[r2SCAN+rVV10] NaSc2ZrO2N2 (space group R-3m, #166): modulus of rigidity = 112 GPa, E = 273 GPa
[r²SCAN] Mg2Be4CO4 (space group I4/mmm), temperature: 300: r2SCAN BTE lattice thermal conductivity along c at 300 K = 11.92 W/m-K
[r2SCAN+U] Mg3VO4 (space group P2/c, #13): ρ_calc = 4.11 g/cm³, decomposition energy (negative if stable) = 4 meV/atom
[HSE06] ordered RuTe1.5Se0.5 (space group P21, #4): calculated bandgap = 0.9 eV
[HSE06] Cd4As2Br3 (space group Pa-3, #205): calculated bandgap = 1.9 eV
[r2SCAN0] Lu4Be3O9 (space group P21/c, #14): calculated bandgap = 6.7 eV
[r²SCAN] Mg3VO2N2 (space group R-3m, #166): lowest of the three principal plasma energies = 0.02 eV, ω_p,mid/ω_p,max (principal values) = 1, total solar absorptance of a smooth, flat surface = 72 %, visible light transmission (VLT) at 200 nm film thickness = 17 %, −ε′/ε″ (555 nm) = 0.00, reflectivity at 555 nm = 18 %
[r2SCAN+rVV10] CdAlSbSe (space group Pmn21, #31): bulk modulus = 53 GPa
[PBEsol] copper(I) oxide (space group Pn-3m, #224), temperature: 300, grain: 50: phonon contribution to the thermal conductivity along c at 300 K (Peierls–Boltzmann equation, GGA-PBEsol) = 2.92 W/m-K; vs measured: thermal conductivity 5.6 W/(m K) (single crystal, 300 K)
[r²SCAN] ordered Ba0.5Ca0.5Hg2(10-12) (space group P6/mmm, #191): E_surf = 0.6 J m-2
[r²SCAN] MnP-type PdSn: ρ_ph(300 K) along the best-conducting direction (r2SCAN) = 10.37 μΩ cm, maximum-to-minimum directional resistivity ratio from the r²SCAN functional = 1.29, electrical resistivity due to phonon scattering at 77 K, calculated with Ziman's formula and the r2SCAN functional = 2.38 μΩ cm, phonon-limited (1/ρ)(dρ/dT) at T = 300 K from r2SCAN = 0.347 % per K, τ_Drude (300 K, r2SCAN) = 14.9 fs, plasma energy ħω_p (r2SCAN) = 5.25 eV
[r²SCAN] B1 indium(III) phosphide(210): vacuum work function = 4.7 eV; vs measured: InP (zincblende, F-43m): work function 4.65 eV
[AMSET (on r2SCAN's bands)] cuspidine-type Nd4Ga2O9: μ_e in the photodiode = 37.7 cm²/(V s), photodiode hole mobility μ_h = 1.4 cm²/(V s)
[r2SCAN+U] SrThV2O8 (space group P21/c, #14): magnetic moment per atom = 0.0 μB/atom
[r²SCAN] Al3Ge2Sb2 (space group R3, #146): modulus of rigidity = 20 GPa, E = 54 GPa
[HSE06] PdPtSe2 (space group P42/m): calculated minimum direct band gap = 0.89 eV, calculated band gap with SOC = 0.65 eV, ρ_calc = 9.66 g/cm³, decomposition energy (negative if stable) = 10 meV/atom
[r2SCAN+rVV10] ordered Na0.5Li0.5Ga3SnP4 (space group P3m1, #156): modulus of rigidity = 33 GPa, E = 83 GPa
[r²SCAN] Mn2Be6SnAs6 (space group P-31m, #162): formation energy from the elements = -0.2 eV per atom
[r2SCANh] Ag7HgZrTa7O24 (space group R3, #146): calculated band gap with SOC = 2.96 eV, ρ_calc = 9.19 g/cm³, decomposition energy (negative if stable) = 20 meV/atom
[r²SCAN] ilmenite-type nickel(II) titanate(10-17): E_surf = 1.1 J m-2
[Boltzmann equation in the hybrid HSE06] La2MnHfO6 (space group P21/c, #14), temperature: 300: phonon ⟨Γ/ω⟩ at 300 K (HSE06, BTE) = 3.89 %, coherence (tunnelling) conductivity normalised to total κ_L at 300 K (HSE06 + BTE) = 17.44 %
[r²SCAN] ZrPd6In (space group Fm-3m, #225): calculated bandgap = 0.0 eV
[r²SCAN] CsCl-type nickel monoaluminide: bulk modulus = 178 GPa; vs measured: bulk modulus 158 GPa
[r²SCAN] BaTe3O8 (space group P42/m, #84): optical dielectric constant calculated with r2SCAN = 4.69
[r2SCAN+rVV10] CsRbGeCl6(111) (space group F-43m, #216): E_surf = 0.2 J m-2
[r²SCAN] Ba7HfZr6O21 (space group R-3, #148): calculated bandgap = 3.8 eV
[r²SCAN] YSi3O (space group P-3m1, #164): average volume per atom = 18 Å^3/atom
[r²SCAN] diphosphorus pentoxide (space group C2/c, #15): average volume per atom = 9 Å^3/atom; vs measured: P2O5 (Pnma): volume 11.69 Å³/atom (diffraction)
[Boltzmann equation in r2SCAN] ordered Zr0.5Ti0.5RuIrAl (space group P-4m2, #115), temperature: 300: κ_l,avg at T = 300 K (r²SCAN) = 15.7 W/m-K, smallest principal value of the lattice thermal conductivity tensor at 300 K from the Boltzmann transport equation with r²SCAN = 14.82 W/m-K, κ_ph anisotropy ratio (max/min, 300 K, r2SCAN-BTE) = 1.09, average frequency-normalised phonon linewidth at 300 K (Boltzmann transport, r2SCAN) = 0.40 %, fractional contribution of intermode tunnelling to κ_ph at T = 300 K from the phonon Boltzmann equation in r2SCAN = 1.00 %
[r2SCAN+rVV10] CuHgCdZnAlTe5 (space group P1): ρ_calc = 6.12 g/cm³, decomposition energy (negative if stable) = 7 meV/atom, cohesive energy E_c = 2.81 eV per atom
[r2SCAN+rVV10] NaInSb2 (space group Aem2): formation energy from the elements = -0.3 eV per atom
[r²SCAN] FeNi(213) (space group I41/amd, #141): vacuum work function = 4.4 eV